DFT results

Q: What does r2SCAN give for hafnium tantalum nitride (Hf4TaN4) (I4/m)?
A: The electronic density of states near the Fermi level (within about 0.2 eV) is 0.264 states/eV per atom, the Hill shear modulus is 159.2 GPa, the aggregate Young's modulus Y (VRH) is 397.3 GPa, the elastic tensor component C11 is 502.1 GPa, the elastic tensor component C12 is 184.8 GPa and the elastic tensor component C13 is 121.8 GPa.

Q: What does r2SCAN give for Fe2Pt2CuNi2 intermetallic (C2/m) (remark: doubtful: it includes the strain energy of another functional's geometry)?
A: The heat of formation is -0.15 eV/atom.

Task: estimate the r2SCAN result for In2Sn intermetallic (Fm-3m) (same cell size and shape as In2Ge) (remark: without LO-TO splitting).
Answer: top zone-centre optical mode 138 cm^-1

Q: What does SevenNet-l3i5 (machine-learned potential) give for cobalt nickel silicide (CoNi3Si4) (Pmc21) (-1.5% equibiaxial strain in (001))?
A: The energy relative to the unstrained structure is 2.755 meV atom⁻¹ and the average in-plane stress (σ_xx + σ_yy)/2 (tensile > 0) is -2.413 GPa.

Task: estimate the HSE06 result for SrHfSb2O8 (P-3m1).
Answer: strong-absorption onset (α = 10 μm⁻¹) 5.020 eV, reflectance R at λ = 589 nm 9.196 %, refractive index n (λ = 589 nm) 1.871, 589 nm extinction coefficient 0.000, refractive index n (λ = 193 nm) 2.013 and 193 nm extinction coefficient 0.711

Q: What does MACE-MPA-0 (machine-learned potential) give for tantalum arsenide (Ta3As4) (I4/mmm)?
A: The lowest zone-center optical phonon frequency (negative if imaginary) is 59.37 cm^-1.

Task: estimate the PET-OMat-S (machine-learned potential) result for Sc2Rh4ZnAl (R-3m) (remark: without LO-TO splitting).
Answer: top zone-centre optical mode 283 cm^-1

In experiments on C4H9N7 (P21/m), the volume is 9.42 Å³/atom (273 K, diffraction).
Q: What does rVV10 give for C4H9N7 (P21/m)?
A: The atomic volume is 8.9 Å³ per atom.

Q: What does PBEsol give for titanium tin oxide (Ti3SnO8) (P2)?
A: The CBM effective mass is 1.50 m₀.

Q: What does PBEsol give for Co7Sn intermetallic (Fm-3m) (uniaxially strained by +2.4% along [110])?
A: The energy relative to the unstrained structure is 4.225 meV atom⁻¹ and the tension-positive uniaxial stress is 4.622 GPa.

Q: What does PET-MAD-S 1.6+D3(BJ) (machine-learned potential) give for Bi6Se4S2Te3 (P-1) (remark: without LO-TO splitting)?
A: The top zone-centre optical mode is 224 cm^-1.

Q: What does r²SCAN+D3(BJ) give for NaC9H7O7 (P-1) (-1% uniaxial strain along [001])?
A: The static dielectric constant ε_0 is 4.4.

Task: estimate the PBEsol result for La9Co2NiBi3 intermetallic (P-3m1) (uniaxially strained by -2.4% along [1-100]) (remark: doubtful: the cells may differ in a second way, such as a distortion that only some of them made, so their differences needn't come from the stated change).
Answer: electronic density of states near the Fermi level (within about 0.4 eV) 0.972 states/eV per atom

Q: What does MEAM (force field) give for Co2NiAl5 (R-3m)?
A: The atomic volume is 14.2 Å³ per atom.

Task: estimate the PBEsol result for Rb2KAu3Bi2 intermetallic (R-3m) ([0001], [11-20] shear strain component = +4.5%).
Answer: computed minimum direct energy gap 1.073 eV

Q: What does HSE06 give for B2 NiMn (Pm-3m) (+0.5% equibiaxial strain in (001))?
A: The electronic density of states near the Fermi level (within about 0.2 eV) is 0.124 states/eV per atom, the spin polarisation near the Fermi level is 99.99 % and the highest spin moment of any atom is 3.990 μB.

Q: What does HISS give for Fe3Sn intermetallic (P63/mmc) (uniaxially strained by +0.5% along [1-100])?
A: The computed bandgap is 0.00 eV.

Task: estimate the HSE06 result for Mn2Au4Pd3 intermetallic (C2/m) (same cell size and shape as Mn2Au4Cu3).
Answer: computed bandgap 0.00 eV

Q: What does PBEsol give for yttrium pyrosilicate (Y2Si2O7) (Fd-3m) (uniaxially strained by +1% along [110])?
A: The computed bandgap is 4.90 eV.

Task: estimate the r²SCAN+D3(BJ) result for Hf2NbS3Te3 (P3m1) (-3% biaxial strain in the (0001) plane) (remark: doubtful).
Answer: energy relative to the unstrained structure 18.60 meV atom⁻¹

Q: What does PBEsol+SOC give for lanthanum palladium boride (LaPd3B) (Pm-3m)?
A: The electronic density of states near the Fermi level (within about 0.2 eV) is 0.844 states/eV per atom.

Task: estimate the SevenNet-l3i5 (machine-learned potential) result for Al2BNP2 (Cm).
Answer: heat of formation -0.62 eV/atom

Task: estimate the OFR2 result for titanium cobalt silicide (TiCo2Si6) (P-3m1).
Answer: computed bandgap 0.00 eV

Task: estimate the PET-OMAD-S (machine-learned potential) result for MgCd6S3Se4 (R3m).
Answer: elastic tensor component C44 37.60 GPa, Hill-averaged Poisson ratio 0.297, isotropic aggregate V_P 4.297 km s⁻¹, v_t (polycrystal) 2.310 km s⁻¹ and θ_D from elastic constants 278.7 K